DFT results

1. ScAsS3 (R3c): TASK orientationally averaged effective hole mass (harmonic average) 1.268 mₑ
2. Zn3Hf (Pm-3m): DFT-LDA lowest zone-center optical phonon frequency (negative if imaginary) 112.3 cm^-1
3. GaAg2BS4 (I-4): DFT (PBEsol) isotropically averaged refractive index n(λ → ∞) 2.788
4. NbSe2Br2 (P-1): HSE06+D3(BJ) lowest zone-center optical phonon frequency (negative if imaginary) 66.90 cm^-1
5. GaK4Br5 (I4): DFT (PBEsol) lowest zone-center optical phonon frequency (negative if imaginary) 36.69 cm^-1, average ε∞ 3.130, isotropically averaged refractive index n(λ → ∞) 1.769, refractive index difference ne − no 0.027
6. RhAuMg2 (P4/mmm): r2SCAN meta-GGA (remark: doubtful) average vF 6.239 10⁵ m/s
7. Ga2ZnGeN4 (I-42m), (001) biaxial strain, ε = +3%: r2SCAN meta-GGA cell volume per atom 11.7 A^3/atom
8. ZnPt3VNb (I4/mmm): SevenNet-0 (machine-learned potential) shear sound speed (polycrystalline) 1.703 km/s, θD from the mean sound velocity 230.4 K
9. CuAu-ordered AlGaN2 (P-4m2), at 12 GPa: DFT-LDA calculated bandgap 3.28 eV
10. Ni5Zr (Cmmm), fixed TiNi5 cell: HSE06 hybrid DFT calculated bandgap 0.00 eV; vs experimental value: unstrained Ni5Zr (AuBe5 type, F-43m): band gap = 0 eV (a metal, no gap)
11. SrNiGeZn2 (Cmcm): DFT (PBEsol) heat of formation -0.32 eV atom⁻¹
12. chromium nitride (P-62m): HSE06 hybrid DFT cell volume per atom 8.8 A^3/atom; vs experimental value: CrN (Fm-3m): volume = 8.92 Å³/atom (diffraction)
13. ZrHfCa2O6 (C2/m): MACE-MPA-0 (machine-learned potential) incompressibility 133 GPa
14. ZrLaAs (P4/nmm): PET-MAD-S 1.6 (machine-learned potential) incompressibility 63 GPa
15. BeCdGe2Sb4 (I-4): r2SCAN meta-GGA heat of formation 0.02 eV atom⁻¹
16. hafnium oxide (Pca21), +0.5% [100] uniaxial strain: WC calculated bandgap 4.23 eV; vs experimental value: unstrained HfO2 (monoclinic, P21/c): band gap = 5.7 eV
17. Re2WS5Te (P3m1), fixed WTa2S5Te cell: r²SCAN+D3(BJ) average nearest-neighbour interatomic distance 2.442 angstrom, mean distance between the Re site and its first-shell neighbors 2.382 angstrom
18. CoCaF6 (R-3m), fixed BaCoF6 cell: r2SCAN meta-GGA max. atomic spin moment ms 3.472 μ_B
19. Pb4SeS2Te (Pmmm): r2SCAN meta-GGA heat of formation -0.59 eV atom⁻¹
20. WNi2 (Cmcm): DFT-LDA heat of formation -0.13 eV atom⁻¹
21. Cs2CdS2 (Ibam), -0.8% biaxial strain in the (010) plane: MS1 energy relative to the unstrained structure 0.717 meV atom⁻¹, ⟨σ∥⟩ (tension positive) -0.314 GPa
22. Ni4AgNb (F-43m): MACE-MPA-0 (machine-learned potential) heat of formation -0.13 eV atom⁻¹
23. chalcopyrite copper aluminum disulfide, +3% [001] uniaxial strain: PBEsol+D3(BJ)+U calculated bandgap 2.49 eV; vs experimental value: unstrained CuAlS2 (I-42d): band gap = 3.5 eV (optical absorption and thermoreflectance)
24. ZnFeRuTa (Imm2): PBEsol+DMFT calculated bandgap 0.00 eV
25. La2S2BrI (Pmm2): r²SCAN+D4 heat of formation -2.42 eV atom⁻¹
26. RuLiF6 (P312), (11-20) biaxial strain, ε = +1%: DD-PBE0 magnetization M 0.38 μ_B/atom
27. Sn4MgSe5 (R-3m), (0001) biaxial strain, ε∥ = +1%, ε⊥ = 0: HSE06 hybrid DFT energy relative to the unstrained structure 1.947 meV atom⁻¹, ⟨σ∥⟩ (tension positive) 1.185 GPa
28. AlInHf2 (I-4m2): WC heat of formation -0.28 eV atom⁻¹
29. Ga3TeSe2 (Cm): r²SCAN+D3(BJ) lattice constant a 16.60 angstrom, cell parameter along the b axis 3.871 angstrom, c 12.33 angstrom, theoretical density 5.139 g/cc, average nearest-neighbour interatomic distance 2.471 angstrom, β (conventional cell) 126.2 degrees
30. Ni8CrV (P4/m): SevenNet-0 (machine-learned potential) lowest zone-center optical phonon frequency (negative if imaginary) 135.0 cm^-1
31. Ni2ZrLaGe2 (P-3m1): HSE06 hybrid DFT heat of formation -0.86 eV atom⁻¹
32. W2HfSi2C5 (P3m1), on the lattice of W2TiSi2C5: DFT (PBEsol) (remark: without LO-TO splitting) highest optical phonon frequency at Γ 881 cm^-1